Simulation summary

With WC, we obtain for tetragonal SnGe3 in No. 115 a cell volume per atom of 25.7 Å³/atom.
Calculations on tetragonal BSi2As in No. 122 (-0.5% biaxial strain in the (100) plane) with SOGGA yield a cell volume per atom of 15.9 Å³/atom.
Calculations on tetragonal MnSrGe in No. 129 (+1% uniaxial strain along [001]) with WC yield a D(E) averaged from about 0.2 eV below to about 0.2 eV above E_F of 0.672 states/eV per atom, a spin polarization near the Fermi level of -28.64 % and a max. atomic spin moment m_s of 2.215 μB. Measurements on unstrained MnSrGe (P4/nmm) find an ordered moment of 3.29 μB (powder, for Mn, neutron diffraction).
Calculations on tetragonal Zn2AuTi3 in No. 99 with hybrid DFT (HSE06) yield a D(E) averaged from about 0.2 eV below to about 0.2 eV above E_F of 0.332 states/eV per atom.